NiAg2Cu3 [P2/m] | BLYP | density of states within about 0.2 eV of the Fermi level 0.445 states/eV per atom
AuCd4 [I4/mmm] | DFT (r2SCAN) | density of states within about 0.2 eV of the Fermi level 0.282 states/eV per atom
Ta2PtAl3 [R-3m], constrained to the Ta2CoAl3 lattice | r2SCAN+SOC | density of states within about 0.2 eV of the Fermi level 0.399 states/eV per atom
Ni2Au [I4/mmm] | rSCAN | density of states within about 0.2 eV of the Fermi level 0.920 states/eV per atom | mean Fermi velocity 3.434 10⁵ m/s | spin polarisation near the Fermi level -66.66 % | largest spin moment on one atom 0.694 μB
VRh [P2/m], (001) plane strained biaxially by -1% | DFT-LDA | density of states within about 0.2 eV of the Fermi level 0.695 states/eV per atom | energy relative to the unstrained cell 3.859 meV/atom | mean in-plane stress, positive in tension -5.249 GPa
Hf3Te2 [I4/mmm], +4.5% uniaxial strain along [100] | r2SCAN+rVV10 | density of states within about 0.2 eV of the Fermi level 0.430 states/eV per atom | energy relative to the unstrained cell 15.06 meV/atom | uniaxial stress, positive in tension 4.626 GPa
Sc2SeTe [P63/mmc] | WC | density of states within about 0.2 eV of the Fermi level 0.578 states/eV per atom
Hf2Co [P-3m1], constrained to the Hf2Ru lattice | MS1 | density of states within about 0.2 eV of the Fermi level 1.386 states/eV per atom
Pt2CuAl2 [P3m1], constrained to the Ni2CuAl2 lattice | optB88-vdW | density of states within about 0.2 eV of the Fermi level 0.395 states/eV per atom
NbPt [Pmma], -0.8% uniaxial strain along [001] | hybrid DFT (HSE06) | density of states within about 0.2 eV of the Fermi level 0.604 states/eV per atom | mean Fermi velocity 5.090 10⁵ m/s | energy relative to the unstrained cell 1.043 meV/atom | uniaxial stress, positive in tension -2.798 GPa
La2Fe2Al2C [C2/m], (001) plane strained biaxially by -0.8% | DFT (r2SCAN) | density of states within about 0.2 eV of the Fermi level 0.606 states/eV per atom | energy relative to the unstrained cell 1.080 meV/atom | mean in-plane stress, positive in tension -1.193 GPa
Pb3Ge5 [Amm2], (010) plane strained biaxially by +1.5% | WC | density of states within about 0.2 eV of the Fermi level 0.232 states/eV per atom
ordered Hf1.5Ti0.5CGe [P3m1] | vdW-DF2 (remark: doubtful) | density of states within about 0.2 eV of the Fermi level 0.433 states/eV per atom
δ′-niobium mononitride | BEEF-vdW | density of states within about 0.2 eV of the Fermi level 0.209 states/eV per atom | mean Fermi velocity 4.288 10⁵ m/s | Drude plasma energy (mean over directions) 3.123 eV | Drude plasma energy (in the basal plane) 2.934 eV | Drude plasma energy (along c) 3.471 eV | resistivity times mean free path, ρλ (mean over directions) 23.49 10⁻¹⁶ Ω m² [expt.: NbN (Fm-3m): plasma energy 9.15 eV (film, Drude-Lorentz fit to a published dielectric function), plasma energy 7.17 eV (film, 295 K, Drude-Lorentz fit to published optical spectra)]
A15 V3Au [Pm-3n], (110) plane strained biaxially by -1.6% | hybrid DFT (HSE06) | density of states within about 0.2 eV of the Fermi level 0.776 states/eV per atom | energy relative to the unstrained cell 9.017 meV/atom | mean in-plane stress, positive in tension -6.447 GPa
TaMoRu4Pt2 [I4/mmm] | DFT (PBEsol) | density of states within about 0.2 eV of the Fermi level 0.604 states/eV per atom | shear modulus (Hill average) 192.3 GPa | Young's modulus (Hill average) 480.1 GPa | elastic constant C11 588.8 GPa | elastic constant C12 129.5 GPa | elastic constant C13 237.9 GPa
Sc2Pb [P63/mmc], constrained to the Sc2Sn lattice | DFT (r2SCAN) | density of states within about 0.2 eV of the Fermi level 1.520 states/eV per atom
SbTe2 [C2/m] | DFT (r2SCAN) | density of states within about 0.2 eV of the Fermi level 0.445 states/eV per atom
3R-niobium disulphide [R3m] | DFT (r2SCAN) | density of states within about 0.2 eV of the Fermi level 0.922 states/eV per atom | mean Fermi velocity 2.186 10⁵ m/s
VTa [P4/nmm], on the lattice of VW | DFT (r2SCAN) | density of states within about 0.2 eV of the Fermi level 1.355 states/eV per atom | mean Fermi velocity 4.415 10⁵ m/s | Drude plasma energy (mean over directions) 7.832 eV | Drude plasma energy (in the basal plane) 7.821 eV | Drude plasma energy (along c) 7.854 eV | resistivity times mean free path, ρλ (mean over directions) 4.285 10⁻¹⁶ Ω m²
PdPb2 [I4/mcm], constrained to the PdIn2 lattice | HSE12s | density of states within about 0.2 eV of the Fermi level 0.352 states/eV per atom
Al2BiSbTe4 [P2/m], pressure: 2 GPa | DFT (PBEsol) | density of states within about 0.2 eV of the Fermi level 0.438 states/eV per atom
Sn3Se4Te2 [P-3m1], +1.6% strain along [11-20], no Poisson relaxation | r2SCAN-L | density of states within about 0.2 eV of the Fermi level 0.140 states/eV per atom
ordered Mo0.75W0.25 [Pm-3n], constrained to the Ta3W lattice | r2SCAN+SOC (remark: doubtful) | density of states within about 0.2 eV of the Fermi level 0.471 states/eV per atom